Compound & Space group & Case & Functional & Computed band gap [eV] & observed \\
\hline
La$_4$C$_4$SO$_3$ & Cm, no. 8 & - & PBEsol & 2.36 & - \\
SnTiO$_3$ & P2$_1$/m, no. 11 & - & PBEsol & 1.98 & SnTiO3 (R-3): band gap = 1.82 eV (powder, diffuse reflectance) \\
CsKAgAs & Ama2 & - & HSE06 & 1.62 & - \\
wurtzite aluminium phosphide & - & at 1.5 gigapascals & HSE06 & 2.67 & AlP (phase not stated) at ambient pressure: band gap = 2.45 eV (approximate) \\
CdSb$_2$S$_4$ & C2/m, no. 12 & - & vdW-DF-C09 & 0.95 & - \\
SrAlSiP$_3$ & P2$_1$, no. 4 & - & HSE06 & 2.40 & - \\
double perovskite Ba$_2$ScNbO$_6$ & - & - & HSE06 & 4.28 & - \\
Zr$_4$GaSi & I422, no. 97 & - & HISS & 0.00 & - \\
Na2Hg2TeSe & C2/m & - & DD-PBE0 & 1.84 & - \\
ordered Ge$_{0.25}$Si$_{0.75}$ & R3m, no. 160 & - & HSE06 & 1.05 & - \\
chalcopyrite CuInS2 & I-42d & - & HSE12s & 1.60 & band gap = 1.53 eV (chalcopyrite, 300 K) \\
GeS$_2$ (germanium(IV) sulfide) & P6$_3$/mmc, no. 194 & - & optB88-vdW & 0.00 & GeS2 (phase not stated): band gap = 3.4 eV \\